Computed values

titanium(IV) telluride (TiTe$_2$) in Fd-3m, cubic; DFT-r2SCAN; density of states within about 0.4 eV of the Fermi energy 0.446 states/eV per atom
KNbO3 in Amm2; r2SCAN+D3(BJ)-ATM (remark: without LO-TO splitting); highest phonon wavenumber at q = 0 (without LO–TO splitting) 598 cm-1; vs expt.: highest zone-centre phonon 600 cm⁻¹ (orthorhombic perovskite, ceramic, 300 K, Raman)
NaInGeF$_6$ in P312, trigonal, same cell size and shape as NaInSnF$_6$; r2SCAN0+SOC; calculated smallest direct gap 6.152 eV
Ga$_3$AlAs$_2$Sb$_2$ in Pmm2, orthorhombic; PET-OMat-S (machine-learned potential); Debye temperature (elastic) 286.6 K